Computed values

europium ruthenium gallium germanide (EuRu₆Ga₃Ge) [P6̄m2]
functional: PBE+U
net moment: 0.6 μB per atom

wurtzite zinc(II) sulfide, +2% biaxial strain in the (0001) plane
functional: GW (G₀W₀@PBE)
calculated smallest direct gap: 3.045 eV
observed: unstrained ZnS (2H, P63mc): band gap 3.91 eV (2 K, gap at Gamma)

MgAu₂SiS₄, atomically thin sheet
functional: GGA-PBE
ionization potential: 5.4 eV

selenium (Se) [C2/m]
functional: PBEsol+D3(BJ)
remark: doubtful
density of states within about 0.2 eV of the Fermi level: 0.157 states/eV per atom

NiFePBr, atomically thin sheet, +0.8% uniaxial strain in its plane, at right angles to a shortest lattice vector
functional: PET-OMat-S (machine-learned potential)
lowest optical phonon at the zone centre (negative if imaginary): 89.82 cm⁻¹

MgPt₃N₃F₃ [Pm], -2% biaxial strain in the (001) plane
functional: LDA
volume: 12 Å³ per atom

LaTiO₂S [P4/mmm]
functional: WC
density of states within about 0.2 eV of the Fermi level: 0.385 states/eV per atom

InN [F-43m]
functional: GFN1-xTB (tight binding)
shear modulus (Hill average): 30.69 GPa
Young's modulus (Hill average): 81.34 GPa
energy relative to the wurtzite structure: -9.43 meV/atom
Poisson's ratio (Hill average): 0.325
Vickers hardness (empirical estimate): 4.634 GPa
longitudinal speed of sound in a polycrystal: 4.392 km/s
observed: InN (wurtzite, P63mc): Knoop hardness 1140 kgf/mm²

GeSi₂ [I4̄m2]
functional: GFN1-xTB (tight binding)
calculated band gap: 0.4 eV

lead tin selenide (PbSnSe₂) [R3̄m]
functional: r²SCAN
calculated smallest direct gap: 0.174 eV

fluorite-type cobalt disilicide [Fm3̄m]
functional: revPBE
volume: 13 Å³ per atom
observed: volume 12.87 Å³/atom (diffraction)

scandium gallium aluminum nitride (Sc₂Ga₂AlN₅) [C2/m]
functional: r²SCAN
volume: 10 Å³ per atom

SrC2N2S2 [C2/c]
functional: HSE06@PBE
calculated smallest direct gap: 5.000 eV

manganese tin molybdenum oxide (Mn₂SnMoO₇) [Cm]
functional: MACE-MPA-0 (machine-learned potential)
remark: doubtful: it relaxed to a cell whose proportions differ from the given one's by over 8%
shear modulus (Hill average): 28.63 GPa
Young's modulus (Hill average): 77.19 GPa
Poisson's ratio (Hill average): 0.348
longitudinal speed of sound in a polycrystal: 5.274 km/s
transverse speed of sound in a polycrystal: 2.546 km/s
elastic Debye temperature: 346.1 K

silver cadmium nitride (AgCdN) [P6̄m2]
functional: r²SCAN+D3(BJ)
density of states within about 0.2 eV of the Fermi level: 0.060 states/eV per atom

rubidium hexaiodostannate (Rb₂SnI₆) [Fm3̄m], -1.2% biaxial strain in the (001) plane
functional: PET-MAD-S 1.6 (machine-learned potential)
energy relative to the unstrained cell: 0.552 meV/atom
mean in-plane stress, positive in tension: -0.173 GPa

BaFe2Te3 [Cmcm]
functional: LDA
net moment: 0.8 μB per atom

niobium tantalum telluride (NbTaTe₄) [P6̄m2]
functional: rev-vdW-DF2
volume: 27 Å³ per atom

tin copper oxide (SnCuO₂) [P4mm]
functional: SevenNet-0 (machine-learned potential)
remark: doubtful: it includes the strain energy of another functional's geometry
energy of formation: -0.9 eV per atom

Co2ZrO4 [P41]
functional: PBE+U
energy of formation: -2.4 eV per atom

Sr2HfTiO6 [P4mm]
functional: mBJ
hole mass (harmonic mean over directions): 1.614 m_e

KAlHf2O6 [Fm-3m]
functional: MACE-MPA-0 (machine-learned potential)
bulk modulus: 144 GPa

WC-type niobium mononitride [P6̄m2]
functional: MACE-MPA-0 (machine-learned potential)
remark: without LO-TO splitting
top optical phonon: 547 cm⁻¹

B20 manganese monosilicide, +1.6% uniaxial strain along [111], other dimensions held
functional: GGA-PBE
net moment: 0.5 μB per atom
observed: unstrained MnSi (P213): saturation moment per atom 0.2 μB (magnetization measurement)